First-principles data

tetragonal bismuth oxide iodide by PET-MAD-S 1.6+D3(BJ) (machine-learned potential) → mean atomic volume 24 Å³/atom [measured: volume 24.16 Å³/atom (diffraction)]